Simulation summary

We ran PET-OMat-S (machine-learned potential) on Al$_2$In$_3$NSb$_4$ (R3m, no. 160) and found that its volume is 29.6 Å³ per atom.
We ran DFT (PBEsol) on AuGaSe2 (P42/m) and found that its hole mass (harmonic mean over directions) is 0.620 m_e, its shear modulus (Hill average) is 5.55 GPa, its Young's modulus (Hill average) is 13.87 GPa, its elastic constant C11 is 12.46 GPa and its elastic constant C12 is 1.75 GPa.
When SnNi$_2$In (P4/mmm, no. 123) (on the lattice of PdNi2Sn) is calculated with AM05, the density of states within about 0.2 eV of the Fermi level is 0.460 states/eV per atom, the mean Fermi velocity is 5.806 10⁵ m/s and the largest spin moment on one atom is 0.000 μB.
When KNaS (Pnma) (on the lattice of KCuS) is calculated with DFT (PBEsol), the lowest optical phonon at the zone centre (negative if imaginary) is -130.4 cm⁻¹.
When CuAg$_2$Mo$_2$ (I4mm, no. 107) (at 12 GPa) is calculated with r2SCAN meta-GGA (remark: without LO-TO splitting), the top optical phonon is 255 cm⁻¹.
When wurtzite indium phosphide (P6$_3$mc, no. 186) (+3% shear strain between [11-20] and [0001]) is calculated with DFT (PBEsol) (remark: without LO-TO splitting), the top optical phonon is 329 cm⁻¹. As measured, unstrained InP (zinc blende (B3), F-43m) has a highest zone-centre phonon of 306.9 cm⁻¹ (confocal micro-Raman).
When CaLi$_2$Si (F$\bar{4}$3m, no. 216) is calculated with B3PW91, the theoretical band gap is 1.06 eV.
We ran DFT (PBEsol) on TaTi$_2$CN$_2$ (Imm2, no. 44) and found that its longitudinal speed of sound in a polycrystal is 8.049 km/s, its transverse speed of sound in a polycrystal is 4.770 km/s and its elastic Debye temperature is 732.1 K.
When AlCuNiPd (I$\bar{4}$m2, no. 119) is calculated with r2SCAN meta-GGA, the theoretical band gap is 0.00 eV.
We ran r2SCAN+D3(BJ) on vacancy-ordered double perovskite rubidium hexachlorostannate (+2% uniaxial strain along [001], other dimensions held) and found that its static permittivity is 6.2.
We ran r2SCAN+D3(BJ) on KNaLiVTe4 (I-4) and found that its energy of formation is -0.75 eV per atom.
When AlPt$_2$CdBa (I$\bar{4}$m2, no. 119) is calculated with DFT (PBEsol) (remark: doubtful: it relaxed to a cell whose proportions differ from the given one's by over 8%), the density of states within about 0.2 eV of the Fermi level is 0.457 states/eV per atom, the shear modulus (Hill average) is 21.46 GPa, the Young's modulus (Hill average) is 59.65 GPa, the elastic constant C11 is 108.2 GPa, the elastic constant C12 is 68.49 GPa and the elastic constant C13 is 85.38 GPa.
When ScNb2Al (P4/mmm) is calculated with PET-OMat-S (machine-learned potential), the lowest optical phonon at the zone centre (negative if imaginary) is 153.2 cm⁻¹.
When PdAl4Si (R-3m) is calculated with HSE03, the theoretical band gap is 0.00 eV.
When Ru$_2$Sc$_3$Si (P4/mmm, no. 123) (on the lattice of Sc3Ru2Ga) is calculated with DFT (PBEsol), the density of states within about 0.2 eV of the Fermi level is 0.409 states/eV per atom, the Drude plasma energy (mean over directions) is 4.827 eV, the Drude plasma energy (in the basal plane) is 5.360 eV, the Drude plasma energy (along c) is 3.526 eV, the resistivity times mean free path, ρλ (mean over directions) is 13.63 10⁻¹⁶ Ω m² and the resistivity times mean free path, ρλ (in the basal plane) is 10.90 10⁻¹⁶ Ω m².
We ran r2SCAN meta-GGA on BiCdEuK$_2$Sb (I2$_1$2$_1$2$_1$, no. 24) and found that its energy of formation is -0.73 eV per atom.
When AlZnBO$_4$ (I$\bar{4}$, no. 82) (+1.6% biaxial strain in the (001) plane) is calculated with vdW-DF3-opt1, the energy relative to the unstrained cell is 2.742 meV/atom and the mean in-plane stress, positive in tension is 2.909 GPa.
We ran BEEF-vdW on MoLuO$_4$Cl (P$\bar{1}$, no. 2) and found that its energy of formation is -2.57 eV per atom.
We ran HSE06 hybrid DFT on Mo$_3$Fe$_3$Ge$_2$ (R32, no. 155) and found that its density of states within about 0.4 eV of the Fermi level is 0.464 states/eV per atom, its spin polarisation near the Fermi level is 15.15 % and its largest spin moment on one atom is 3.240 μB.
When SrSb2O4 (C2/m) is calculated with rVV10, the theoretical smallest direct gap is 2.934 eV.
When δ′-dititanium nitride (+2% biaxial strain in the (001) plane) is calculated with DFT (PBEsol) (remark: without LO-TO splitting), the top optical phonon is 660 cm⁻¹.
We ran DFT (PBEsol) on InBa$_2$O$_3$F (P4/nmm, no. 129) (+2% biaxial strain in the (001) plane) and found that its static permittivity is 36.3.
When Li$_5$LuF$_8$ (I$\bar{4}$m2, no. 119) is calculated with r2SCAN meta-GGA, the volume is 9.7 Å³ per atom.
When Pt$_3$La$_2$Si (Pmm2, no. 25) is calculated with HSE06 hybrid DFT, the volume is 22.3 Å³ per atom.